Calculated properties

When ordered PbSe₀.₅Te₀.₅ (space group No. 129) is calculated with r²SCAN, the calculated smallest direct gap is 0.701 eV. Experimentally, PbSe0.5Te0.5 (alloy, Fm-3m) has a band gap of 0.3 eV (300 K, optical gap).